compound, symmetry, system, method, remark, result, experiment
InGa2Al5N8, P-4m2, "neutral V_N defect (next to 2 Al, 1 Ga and 1 In), 32 atoms/cell", MGGAC, -, total spin magnetic moment of the cell 1.005 μB; highest spin magnetic moment among all atomic sites 0.123 μB, -
Bi2Te3, R3m, -, r2SCAN+D3(BJ), -, volume 35.4 Å^3/atom, Bi2Te3 (R-3m): volume 33.87 Å³/atom (diffraction)
Nb2TiSiC4, P3m1, "Bi_Nb defect (site 2 of 2), 1 of 8 replaced", HSE06, -, DOS near EF (about ±0.4 eV) 0.335 states/eV per atom, -
MoRuAl4, Cmmm, "(100)-oriented surface, film 9.0 angstroms in thickness", r2SCAN, -, ⟨dNN⟩ 2.600 Å; slab thickness between the outermost nuclei 6.976 Å; shortest interatomic contact 2.509 Å, -
V4Pd, Fmmm, "(100)-oriented surface, film 10.7 angstroms in thickness", HSEsol, doubtful: it includes the strain energy of another functional's geometry, specific surface energy 2.74 J/m2, -
Ti2Ag, I4/mmm, "(101)-oriented surface, film 11.3 angstroms in thickness", PBEsol, -, specific surface energy 2.07 J/m2, -
Ni3S2, R32, "(0001) surface, 4.7 Å film", r2SCAN+rVV10, doubtful: it includes the strain energy of another functional's geometry, specific surface energy 1.67 J/m2, -
Al3AsSb2, I-4m2, -, r2SCAN, -, formation energy from the elements -0.36 eV/atom, -